Simulation summary

[PBEsol] Zr2FeBiTe2 (P-4m2), -1.5% biaxial strain in the (001) plane: lattice constant a = 3.879 Å, lattice constant c = 8.698 Å, crystal density = 8.911 g/cc, average nearest-neighbour interatomic distance = 2.867 Å, distance from tellurium to the closest atom in its first coordination shell = 2.929 Å, longest Te bond length in the first coordination shell = 3.152 Å
[r2SCAN] In6GaSbAs6 (R3m): lattice constant a = 4.324 Å, lattice constant c = 74.10 Å, crystal density = 5.522 g/cc, average nearest-neighbour interatomic distance = 2.619 Å, distance from indium to the closest atom in its first coordination shell = 2.645 Å, longest In bond length in the first coordination shell = 2.838 Å
[PBEsol] ZnSiO3 (R32), -2% uniaxial strain along [0001]: lattice constant a = 4.937 Å, lattice constant c = 12.52 Å, crystal density = 5.334 g/cc, average nearest-neighbour interatomic distance = 1.832 Å, distance from silicon to the closest atom in its first coordination shell = 1.784 Å, longest Si bond length in the first coordination shell = 1.838 Å; vs experiment: unstrained ZnSiO3 (amorphous): density = 3.86 g/cm³ (glass)
[PBEsol] HfSn3S8 (P4/mmm), at 5 GPa: lattice constant a = 4.291 Å, lattice constant c = 12.99 Å, crystal density = 5.490 g/cc, average nearest-neighbour interatomic distance = 2.670 Å, ⟨d⟩ from the Sn site to its 8 NNs = 2.721 Å
[r²SCAN+D3(BJ)] H2SeO3 (P1): lattice constant a = 4.503 Å, b-axis lattice constant = 5.059 Å, lattice constant c = 5.788 Å, crystal density = 3.363 g/cc, average nearest-neighbour interatomic distance = 1.213 Å, distance from oxygen to the closest atom in its first coordination shell = 0.995 Å; vs experiment: H2SeO3 (P212121): density = 3 g/cm³ (288 K)
[PBE] WMoAl10 (P312), -0.5% uniaxial strain along [11-20]: lattice constant a = 4.913 Å, lattice constant c = 8.893 Å, crystal density = 4.924 g/cc, average nearest-neighbour interatomic distance = 2.754 Å, distance from molybdenum to the closest atom in its first coordination shell = 2.749 Å, longest Mo bond length in the first coordination shell = 2.843 Å
[PBE] SrFeCO2 (P4/mmm), no spin: lattice constant a = 4.024 Å, lattice constant c = 3.580 Å, crystal density = 5.370 g/cc, average nearest-neighbour interatomic distance = 2.059 Å
[r2SCAN] AgAu2Sn (Pmm2), +3.6% uniaxial strain along [010]: lattice constant a = 4.778 Å, b-axis lattice constant = 6.106 Å, crystal density = 13.51 g/cc, average nearest-neighbour interatomic distance = 2.917 Å, distance from silver to the closest atom in its first coordination shell = 2.906 Å, longest Ag bond length in the first coordination shell = 3.071 Å
[PBE] La2MoN2O2 (P-6m2), at 10 GPa: lattice constant a = 3.450 Å, lattice constant c = 9.820 Å, crystal density = 7.115 g/cc, average nearest-neighbour interatomic distance = 2.194 Å, distance from oxygen to the closest atom in its first coordination shell = 2.059 Å, longest O bond length in the first coordination shell = 2.059 Å
[PBEsol] InGa3As3Sb (Amm2): lattice constant a = 4.155 Å, b-axis lattice constant = 8.331 Å, lattice constant c = 11.78 Å, crystal density = 5.461 g/cc, average nearest-neighbour interatomic distance = 2.492 Å
[r2SCAN] SnGe2Si2 (Cm), +0.5% biaxial strain in the (001) plane: lattice constant a = 13.52 Å, b-axis lattice constant = 4.084 Å, lattice constant c = 9.968 Å, crystal density = 4.441 g/cc, average nearest-neighbour interatomic distance = 2.435 Å, distance from germanium to the closest atom in its first coordination shell = 2.395 Å
[r2SCAN] CsSnBrI2 perovskite (P4/mmm): lattice constant a = 6.263 Å, lattice constant c = 5.820 Å, crystal density = 4.257 g/cc, average nearest-neighbour interatomic distance = 3.272 Å, distance from iodine to the closest atom in its first coordination shell = 3.132 Å, longest I bond length in the first coordination shell = 3.132 Å
[PBE+D3(BJ)] W2SSe3 (P-3m1), at 1 GPa: lattice constant a = 3.235 Å, lattice constant c = 24.94 Å, crystal density = 9.358 g/cc, average nearest-neighbour interatomic distance = 2.489 Å, distance from sulfur to the closest atom in its first coordination shell = 2.416 Å, longest S bond length in the first coordination shell = 2.416 Å
[rev-vdW-DF2] CdTeMoO6 (P-421m), -3% biaxial strain in the (001) plane: lattice constant a = 5.142 Å, lattice constant c = 9.266 Å, crystal density = 5.856 g/cc, average nearest-neighbour interatomic distance = 1.877 Å, distance from molybdenum to the closest atom in its first coordination shell = 1.732 Å, longest Mo bond length in the first coordination shell = 1.850 Å; vs experiment: unstrained CdTeMoO6 (tetragonal, P-421m): a = 5.284 Å, density = 5.59 g/cm³ (directly measured density)
[PBEsol] In2PSb (R-3m): lattice constant a = 3.932 Å, lattice constant c = 21.18 Å, crystal density = 6.717 g/cc, average nearest-neighbour interatomic distance = 2.804 Å, distance from phosphorus to the closest atom in its first coordination shell = 2.725 Å, longest P bond length in the first coordination shell = 2.725 Å
[PBE+D3(BJ)] LiInO2 (lithium indium oxide) (P4/nmm), -1.5% biaxial strain in the (001) plane: lattice constant a = 3.274 Å, lattice constant c = 8.451 Å, crystal density = 5.637 g/cc, average nearest-neighbour interatomic distance = 1.985 Å, distance from indium to the closest atom in its first coordination shell = 1.975 Å, longest In bond length in the first coordination shell = 2.353 Å
[PBE] HfTaSe4, atomically thin sheet, +2% uniaxial strain in its plane, at right angles to a shortest lattice vector: lattice constant a = 3.605 Å, b-axis lattice constant = 6.417 Å, average nearest-neighbour interatomic distance = 2.636 Å, geometric thickness (center to center of the outermost atoms) = 3.230 Å, distance from tantalum to the closest atom in its first coordination shell = 2.628 Å, longest Ta bond length in the first coordination shell = 2.631 Å
[rev-vdW-DF2] MoTeO6 (Pmn21), -0.5% biaxial strain in the (010) plane: lattice constant a = 3.761 Å, b-axis lattice constant = 13.61 Å, lattice constant c = 3.789 Å, crystal density = 5.472 g/cc, average nearest-neighbour interatomic distance = 1.842 Å, distance from oxygen to the closest atom in its first coordination shell = 1.685 Å
[PBEsol] ZrTiN2 (R-3m), -1.5% biaxial strain in the (0001) plane: lattice constant a = 3.056 Å, lattice constant c = 30.78 Å, crystal density = 6.686 g/cc, average nearest-neighbour interatomic distance = 2.165 Å, distance from nitrogen to the closest atom in its first coordination shell = 2.120 Å, longest N bond length in the first coordination shell = 2.244 Å
[PBE] GdAgS2 (R3m), -3.6% biaxial strain in the (0001) plane: lattice constant a = 4.263 Å, lattice constant c = 20.08 Å, crystal density = 5.190 g/cc, average nearest-neighbour interatomic distance = 2.537 Å, distance from silver to the closest atom in its first coordination shell = 2.472 Å, longest Ag bond length in the first coordination shell = 2.906 Å
[PBE] ZrTiH2 (Pmmm), +1% biaxial strain in the (010) plane: lattice constant a = 3.099 Å, b-axis lattice constant = 3.122 Å, lattice constant c = 4.847 Å, crystal density = 4.996 g/cc, average nearest-neighbour interatomic distance = 1.938 Å, distance from titanium to the closest atom in its first coordination shell = 1.902 Å
[PBE] HfTi3O8 (Cm), -1.5% biaxial strain in the (001) plane: lattice constant a = 12.46 Å, b-axis lattice constant = 3.801 Å, lattice constant c = 8.897 Å, crystal density = 4.896 g/cc, average nearest-neighbour interatomic distance = 1.855 Å, distance from titanium to the closest atom in its first coordination shell = 1.748 Å
[r2SCAN] hexagonal NiSe (P63/mmc), at 5 GPa: lattice constant a = 3.613 Å, lattice constant c = 5.182 Å, crystal density = 7.804 g/cc, average nearest-neighbour interatomic distance = 2.456 Å, distance from nickel to the closest atom in its first coordination shell = 2.456 Å, longest Ni bond length in the first coordination shell = 2.591 Å; vs experiment: NiSe (hexagonal NiAs type, P63/mmc) at ambient pressure: a = 3.661, c = 5.356 Å (293 K, powder X-ray diffraction); NiSe (hexagonal, P63/mmc) at ambient pressure: density = 7.2 g/cm³ (298 K)
[r²SCAN+D3(BJ)] CdPSe3 (R-3), -1% biaxial strain in the (0001) plane: lattice constant a = 6.452 Å, lattice constant c = 20.26 Å, crystal density = 5.187 g/cc, average nearest-neighbour interatomic distance = 2.307 Å, distance from cadmium to the closest atom in its first coordination shell = 2.801 Å, longest Cd bond length in the first coordination shell = 2.845 Å; vs experiment: unstrained CdPSe3 (rhombohedral, R-3): a = 6.49 Å, density = 5.2 g/cm³ (calculated from X-ray cell)